DFT results

Crystal; Space group; System; experiment; Functional; Result
ScPd8 intermetallic; I4/mmm, no. 139; -; -; r²SCAN; volume 15 Å³/atom
Ag7Al; I4/mmm; -; -; PET-OMAD-S (machine-learned potential); bulk modulus 112 GPa
Ag2Cr2SnS6 (silver chromium tin sulfide); C2/c, no. 15; -; -; r²SCAN; electron effective mass 0.80 m_e
Zr4CuIn3 intermetallic; P4/mmm, no. 123; -; -; SevenNet-0 (machine-learned potential); "shear modulus (Hill average) 25.07 GPa; Young's modulus (Hill average) 69.49 GPa; elastic constant C11 127.0 GPa; elastic constant C12 83.92 GPa; elastic constant C13 92.22 GPa; elastic constant C33 123.7 GPa"
SnPt2MoS8; P2/m; -; -; rev-vdW-DF2; density of states within about 0.4 eV of the Fermi level 0.319 states/eV per atom
TaWMo2C4 (tantalum tungsten molybdenum carbide); P3m1, no. 156; under biaxial strain of +1% in the (0001) plane; -; revTPSS; density of states within about 0.2 eV of the Fermi level 0.348 states/eV per atom
AlB2-type CrB2; -; uniaxial strain ∥ [0001]: +1%, transverse dimensions constant; unstrained CrB2 (hexagonal C32 (AlB2-type), P6/mmm): ordered moment 0.5 μB (single crystal, for Cr, neutron scattering); rVV10; "density of states within about 0.4 eV of the Fermi level 0.713 states/eV per atom; largest spin moment on one atom 1.408 μB; energy relative to the unstrained cell 0.855 meV/atom; uniaxial stress, positive in tension 3.565 GPa"
AgAlPbO4; I-4; -; -; MACE-MPA-0 (machine-learned potential); "shear modulus (Hill average) 13.33 GPa; Young's modulus (Hill average) 35.91 GPa; elastic constant C11 51.22 GPa; elastic constant C12 23.96 GPa; elastic constant C13 37.34 GPa; elastic constant C33 66.84 GPa"